Calculated properties

When beta-magnesium molybdate is calculated with DFT-LDA, the volume is 12.9 Å³ per atom. In the lab, MgMoO4 (C2/m) shows a volume of 13.23 Å³/atom (293 K, diffraction).